Computed values

Q: What does r2SCAN+U give for CePt₃Cr₄O₁₂ (Im-3, no. 204)?
A: The volume is 10 Å³/atom.

Q: What does r2SCAN+U give for manganese dioxide (MnO₂) (Pbcn, no. 60)?
A: The shear modulus is 145 GPa and the Young's modulus is 359 GPa.

Task: estimate the r2SCAN+rVV10 result for palladium(II) chloride (PdCl₂) (Cmcm, no. 63).
Answer: net moment 0.0 μB/atom

Task: estimate the r2SCAN+U+rVV10 result for CsMnF₄ (P4/mbm, no. 127).
Answer: net moment 0.0 μB/atom

Q: What does vdW-DF3-opt2 give for Ir3SBr7 (P3m1)?
A: The density is 7.26 g/cm³ and the energy above competing phases is 36 meV/atom.

Q: What does DFT (PBE) give for Ti₂Pd₃ (Cmcm, no. 63)?
A: The energy of formation is -0.6 eV/atom.

Q: What does DFT (PBEsol) give for Yb2O3 (R-3c)?
A: The energy to lift an f electron into the empty bands, in the Hubbard-I limit is 7.0 eV.

Q: What does DFT (PBE) give for MnFeCoSi (F-43m, no. 216)?
A: The net moment is 1.0 μB/atom.
Experiment gives it a saturation moment per atom of 0.8825 μB (single crystal, 50 K, magnetometry).

Task: estimate the r2SCAN+U result for Na₃Ni₄F₁₈ (R3, no. 146).
Answer: energy of formation -2.0 eV/atom

Task: estimate the r2SCAN+rVV10 result for RbLu₂ScO₅ (C2/m, no. 12).
Answer: volume 15 Å³/atom

Q: What does r2SCAN meta-GGA give for LaNi2Ge2 (I4/mmm) (no spin)?
A: The volume is 17 Å³/atom.

Task: estimate the r2SCAN meta-GGA result for WBr₂Cl₂ (P2/c, no. 13).
Answer: volume 30 Å³/atom

Q: What does r2SCAN+rVV10 give for rock-salt MnO (Fm-3m)?
A: The density is 5.53 g/cm³ and the cohesive energy is 5.07 eV/atom.
Experimentally, MnO (Fm-3m) has a density of 5440 kg/m³, or 5.44 g/cm³ (293 K) and a cohesive energy of 4.75 eV per atom (rock-salt).

Task: estimate the r2SCAN meta-GGA result for Ra2LaBiO6 (R-3).
Answer: electronic permittivity 4.51, lowest optical vibration at Γ 23 cm⁻¹ and highest vibration at Γ, with the longitudinal shift 648 cm⁻¹

Task: estimate the r2SCAN meta-GGA result for NaCoN (P2₁/c, no. 14).
Answer: largest atomic moment 1.26 μB, magnetisation 0.00 T and lead of parallel spins over the best other order -134 meV per magnetic atom

Task: estimate the DFT (PBE) result for AuPb₂ (I4/mcm, no. 140).
Answer: volume 27 Å³/atom
In the lab, it shows a volume of 25.13 Å³/atom (diffraction).